First-principles data

| compound | symmetry | measured | method | result |
|---|---|---|---|---|
| Ca4MgAg | P4/mmm | - | r²SCAN-L | density of states within about 0.2 eV of the Fermi level 0.969 states/eV per atom |
| MgCd2SeTe2 | Cm, monoclinic | - | r²SCAN+rVV10 | hole mass (harmonic mean over directions) 0.313 m_e |
| WRu4Al3 | I4/mmm, tetragonal | - | DFT-r2SCAN | lattice constant a 4.263 Å; lattice constant c 12.03 Å; density 10.16 g/cm³; mean distance to the nearest neighbour 2.594 Å |
| NbPtSi | P63mc, hexagonal | - | DFT-r2SCAN | density of states within about 0.2 eV of the Fermi level 0.662 states/eV per atom; Drude plasma energy (mean over directions) 3.413 eV; Drude plasma energy (in the basal plane) 3.511 eV; Drude plasma energy (along c) 3.209 eV; resistivity times mean free path, ρλ (mean over directions) 14.58 10⁻¹⁶ Ω m²; resistivity times mean free path, ρλ (in the basal plane) 13.27 10⁻¹⁶ Ω m² |
| CdHg5S4Te2 | P3m1, trigonal | - | Stillinger-Weber (force field) | bulk modulus 55 GPa |
| cubic spinel zinc orthogermanate | - | Zn2GeO4 (R-3): volume = 13.41 Å³/atom (diffraction) | DFT-PBEsol | volume 10.3 Å³ per atom |
| InGa4PSb4 | I-4 | - | BEEF-vdW | volume 29.6 Å³ per atom |
| BaTa2Se6 | P-31m, trigonal | - | DFT-HSE06 | volume 30.3 Å³ per atom |